Computed values

Within r2SCAN, Sn4Ge4SeTe7 (space group No. 8) (-2.25% biaxial strain in the (100) plane) is found to have a maximum distance from Se to its first-shell neighbors of 3.404 Å and a lattice strain perpendicular to the (100) planes of 3.458 %. Within LDA (VWN), CoFe2Mn (space group No. 12) is found to have a calculated E_gap of 0.0 eV. Within AM05, CuAl (space group No. 221) (at 8 GPa) is found to have a DOS within ~0.2 eV of EF of 0.287 states/eV per atom. Within PET-OMat-S (machine-learned potential), MoW3O12 (space group No. 107) (-1.5% biaxial strain in the (100) plane) is found to have an energy relative to the unstrained structure of 10.18 meV atom⁻¹ and an average in-plane normal stress (+ tensile, − compressive) of -8.021 GPa. Within HSE06@PBE, Zn3Cd2MgSe6 (space group No. 157) (+2.4% uniaxial strain along [1-100]) is found to have a calculated smallest valence-to-conduction band gap at the same k-point of 2.109 eV. Within WC, GaLuO3 (space group No. 156) (-3.6% biaxial strain in the (0001) plane) is found to have a calculated E_gap of 1.0 eV. thortveitite-type Mg2As2O7 (-1.6% uniaxial strain along [100]) was studied in PBEsol, where its volume per atom equals 12 Å³ per atom. Experimentally, unstrained Mg2As2O7 (C2/m) has a volume of 11.77 Å³/atom (diffraction). Within PBE+D3(BJ), AlLi3H6 (space group No. 148) is found to have a mh* (harmonic average over directions) of 1.039 mₑ. Within SevenNet-0 (machine-learned potential), CdTe (+4.5% shear strain between [110] and [001]) (remark: without LO-TO splitting) is found to have a top zone-centre optical mode of 127 cm-1. Experiment gives unstrained CdTe (F-43m) a highest zone-centre phonon of 141 cm⁻¹ (Raman scattering). WHf3O8 (space group Cmmm) was studied in PBE, where its theoretical density equals 9.345 g/cc, its nearest-neighbor distance averaged over all atoms equals 2.054 Å, its cell parameter a equals 6.843 Å, its b lattice parameter equals 6.926 Å, its unit-cell edge length c equals 6.353 Å and its mean distance between the hafnium site and the 6 closest atoms equals 2.106 Å. Within r2SCAN, AlCoTi4N2 (space group No. 187) (+1.5% uniaxial strain along [0001]) is found to have a DOS within ~0.2 eV of EF of 0.747 states/eV per atom, an energy relative to the unstrained structure of 2.348 meV atom⁻¹ and a longitudinal stress in uniaxial tension (+) or compression (−) of 4.344 GPa. Within rev-vdW-DF2, ZnPbS2 (space group No. 156) (on the lattice of PbZnSe2) is found to have a nearest-neighbor distance averaged over all atoms of 2.548 Å and a mean first-shell distance at the S site of 2.712 Å. BeCd2 (space group Amm2) was studied in PET-MAD-S 1.6 (machine-learned potential), where its bulk modulus K equals 56 GPa. In2NAs (space group No. 156) (-1% biaxial strain in the (0001) plane) was studied in PBEsol, where its calculated E_gap equals 0.0 eV. Hf2PbBaO6 (space group No. 8) was studied in PBEsol (remark: doubtful: it relaxed to a cell whose proportions differ from the given one's by over 8%), where its frequency of the lowest Γ-point optical mode (negative values denote imaginary frequencies) equals -30.38 cm-1. Within PBE, Li16Nb2N8O (space group R-3) is found to have a volume per atom of 10 Å³ per atom.